DFT results

compound  symmetry  observed  functional  bulk modulus K [GPa]
Tl2MgSiTe2Se2  C2, #5  -  PET-OMat-S (machine-learned potential)  14
PtRh4Mg5  P4/mmm, #123  -  GGA-PBEsol  129
ordered Al0.25In0.75As0.25Sb0.75  Cm, #8  -  MACE-MPA-0 (machine-learned potential)  45
Cu2NiMn  I-4m2, #119  -  GGA-PBEsol  172
CuZn3O4  Pm-3m, #221  -  SevenNet-l3i5 (machine-learned potential)  170
Ga2Pd2Ba3  Immm, #71  -  PET-OMAD-S (machine-learned potential)  38
Mo3N2  R-3m, #166  -  GGA-PBEsol  347
SnCuAg2Te4  I-42m, #121  -  GGA-PBEsol  51
LaTa2Ir2  I4/mmm  -  GGA-PBEsol  168
YLa2B6  R-3m, #166  -  GGA-PBEsol  136
AgAu2Nb  R3m, #160  -  MACE-MPA-0 (machine-learned potential)  125
SnZrMg  P4/nmm, #129  -  GGA-PBEsol  84
Ca4Au6In2Al7Ga  I-42m  -  PET-OMat-S (machine-learned potential)  71
Ga2ZnAg4Ca  R-3m, #166  -  PET-OMAD-S (machine-learned potential)  65
LuPO4  P4/nbm, #125  LuPO4 (I41/amd): bulk modulus 169.3 GPa (Hill average of elastic constants measured by Brillouin scattering)  MACE-MPA-0 (machine-learned potential)  162
Ni3CaSb2  C2/m, #12  -  GGA-PBEsol  80